With r2SCAN, we obtain for platinum dibismuthide (#164) (started as C2/m) a calculated VBM–CBM gap of 0.0 eV. As measured, PtBi2 (phase not stated) has a band gap of 0 eV (a metal, no gap).

Calculations on antimony(III) telluride (#71) (at 2 GPa) with rev-vdW-DF2 yield an atomic volume of 32 Å3/atom. In the lab, Sb2Te3 (R-3m) at ambient pressure shows a volume of 31.24 Å³/atom (diffraction).

Calculations on Si5C3Ge2 (#44) (+3% uniaxial strain along [001], other dimensions held) with LDA yield a near-Fermi-level density of states (DOS, window half-width ≈ 0.2 eV) of 0.154 states/eV per atom.

Calculations on zinc blende cadmium telluride (#216) with HSE06 yield a calculated VBM–CBM gap of 1.2 eV. Experimentally, it has a band gap of 1.5 eV (zinc blende).

Calculations on silicon carbide (#156) (+1.5% biaxial strain in the (0001) plane) with PET-OMat-S (machine-learned potential) yield a total energy per atom referenced to zero strain of 8.118 meV atom⁻¹ and a direction-averaged in-plane stress σip (positive for tension) of 8.001 GPa.

Calculations on ordered Hf0.5Zr0.5GeO4 (#38) with PBEsol (remark: doubtful) yield an orientationally averaged effective hole mass (harmonic average) of 1.539 m_e.

With PBE, we obtain for K2TaNbO6 (P4/mmm) a lowest zone-center optical phonon frequency (negative if imaginary) of -203.8 1/cm.

Calculations on FeMo (#67) (+1% uniaxial strain along [100]) with PBEsol yield a net magnetic moment μ of 1.0 Bohr magnetons per atom.

Calculations on stannic oxide (#87) (-0.8% uniaxial strain along [001]) with PBE yield a calculated VBM–CBM gap of 1.7 eV. Experimentally, unstrained SnO2 (tetragonal, P42/mnm) has a band gap of 3.6 eV.

Calculations on Al2YLaO6 (#123) with SevenNet-0 (machine-learned potential) yield a K0 of 193 GPa.

Calculations on lutetium trifluoride (#164) (-1.2% biaxial strain in the (0001) plane) with PBE yield a lowest zone-center optical phonon frequency (negative if imaginary) of 150.2 1/cm, a mean electronic dielectric constant ε∞ of 2.377, a mean long-wavelength refractive index of 1.542 and a Δn (ne − no) of 0.003. In experiments on unstrained LuF3 (Pnma), the electronic permittivity is 2.453 (along c, 295 K, polarized infrared reflectance) and the refractive index is 1.525 (at 589 nm).

With CHGNet 0.3.0 (machine-learned potential), we obtain for PbMgCo4 (#187) (at 10 GPa) an atomic volume of 13 Å3/atom.

Calculations on ordered CsPbCl1.5I1.5 (#25) with PBEsol yield a calculated Eg^dir of 1.773 eV.

Calculations on a 2D slab of MoSTe with HSE06@PBE yield a calculated Eg^dir of 1.859 eV.

Calculations on perovskite potassium trifluorozincate with WC yield a K0 of 79 GPa. In the lab, it shows a bulk modulus of 80 GPa (adiabatic).

Calculations on ordered Cs0.5Rb0.5BaCl3 (#123) with PBEsol yield a formation energy per atom of -2.3 eV/atom.